DFT results

Task: estimate the rev-vdW-DF2 result for gallium sulfide (GaS) (space group R-3m) (at 4 gigapascals).
Answer: theoretical E_gap 1.26 eV
Measurements on GaS (3-layer polytype, R-3m) find a band gap of 2.55 eV (film, room-temperature photoluminescence).

Task: estimate the HSE06 result for the Mn-Pt-Pd compound MnPt3Pd (space group Imm2) (remark: not the ground state).
Answer: theoretical E_gap 0.00 eV

Q: What does HSEsol give for the Mo-Ni compound MoNi3 (space group Pmmn)?
A: The theoretical E_gap is 0.00 eV.

Q: What does LDA give for β-acetonitrile (C2H3N) (space group Cmc21)?
A: The theoretical E_gap is 6.44 eV.